DFT results

Formula	Space group	System	Functional	Result	measured
NdB6	Pm-3m	-	DFT-PBEsol	ΔEf -0.47 eV atom⁻¹	formation enthalpy -327 kJ/mol, or -0.484 eV per atom (at 298 K)
orthorhombic Be5Sb2Te4	C2221	interstitial H	r2SCAN+rVV10, against HSE06's band edges	deepest defect level measured from the nearest band edge 0.88 eV; defect donor level below the conduction band edge 1.15 eV; acceptor transition level relative to the valence band maximum 0.88 eV; ΔE_form(H_i, q = +1) at the VBM 0.95 eV	-
LiAs3O8	C2/c	-	DFT-HSE06	computed Eg (direct) 3.33 eV; computed band gap with SOC 3.33 eV	-
CaTh(PO4)2	Pmmn	-	r2SCAN+U, scaled to measurement	r²SCAN+U emission energy Eem of Mn²⁺ 2.74 eV	-
orthorhombic PtSi	Pnma	-	DFT-r2SCAN	magnetic moment per atom 0.00 μB per atom	-
trigonal GeW2TeSe4	P3	-	DFT-HSE06	computed Eg (direct) 1.72 eV; computed band gap with SOC 1.43 eV	-
orthorhombic ordered InSe0.5S0.5	Pmn21	-	r2SCAN+rVV10	hydrogenic acceptor binding energy 24.6 meV; effective acceptor Bohr radius aA 17.7 Å; hydrogenic donor binding energy 16.8 meV; orbit radius of a donor electron in the hydrogenic model 25.8 Å; static permittivity εs in the screened Coulomb potential of a point charge 16.3	-
rhombohedral NdPa4O10	R-3m	(01-18) surface	DFT-r2SCAN	surface energy σ 1.02 J m-2	-
rhombohedral Cs2Rb6K4Na2Si4Te3F24	R-3m	-	DFT-r2SCAN	B0 18 GPa	-
monoclinic K3Al2SbTe3	C2	-	HSE06+D3	ΔEf -0.82 eV atom⁻¹	-
orthorhombic Ca2PdO3	Immm	-	derived from r2SCAN, and from the RPA on the lowest face (on RPBE's orbitals, with r2SCAN's relaxation)	RPA Griffith toughness 0.59 MPa √m	-
orthorhombic CoSn	Pnma	-	DFT-r2SCAN	ρ_calc 8.70 g/cc; cohesive energy 3.85 eV atom⁻¹	-
IrPt	C2/m	-	revTPSS	ρ_calc 22.18 g/cc; total DOS at the Fermi energy 1.07 per eV per atom	-
Ni2ZnGe3	R3m	-	DFT-r2SCAN	magnetic moment per atom 0.00 μB per atom	-
monoclinic BC2N	Cm	-	DFT-HSE06	computed E_gap 1.97 eV	BC2N (phase not stated): band gap 2.1 eV (indirect, high-resolution EELS)
Pd5PtSb2	Pbam	-	DFT-PBEsol	modulus of rigidity (G) 44 GPa; elastic modulus (E) 123 GPa	-
monoclinic Sr5CaSi2O10	P21	-	DFT-HSE06	computed Eg (direct) 5.58 eV; ρ_calc 4.48 g/cc; signed distance to the hull of all other phases (positive above) 23 meV atom⁻¹	-
rhombohedral Ca3SnO	R-3m	interstitial H	r2SCAN, against HSE06's band edges	defect donor level below the conduction band edge 1.01 eV; acceptor transition level relative to the valence band maximum 0.01 eV; deepest defect level measured from the nearest band edge 0.01 eV; ΔE_form(H_i, q = +1) at the VBM 1.14 eV	-
NaCaBiMoO6	P21	-	DFT-r2SCAN	B0 37 GPa	-
rhombohedral Ti5CN4	R-3m	(10-110) surface	the study of adsorption in HSE06 (starting from r2SCAN's structures)	hydrogen adsorption energy calculated with the HSE06 hybrid functional 0.17 eV; chlorine adsorption energy calculated with the HSE06 hybrid functional -1.57 eV; difference in adsorption energies (H minus Cl) at the HSE06 level 1.73 eV	-
β-SiB3	-	-	DFT-r2SCAN	ρ_calc 2.47 g/cc; signed distance to the hull of all other phases (positive above) -43 meV atom⁻¹; cohesive energy 5.85 eV atom⁻¹	density 2.52 g/cm³ (orthorhombic)
monoclinic AgAs2O6	C2/m	-	DFT-r2SCAN	modulus of rigidity (G) 56 GPa; elastic modulus (E) 147 GPa	-
tetragonal CdZn2Sn3N6	I-42d	-	r2SCAN+rVV10	B0 148 GPa	-
hexagonal Zr3N	P6322	(30-31) surface	DFT (LDA)	E_vac − EF 3.35 eV	-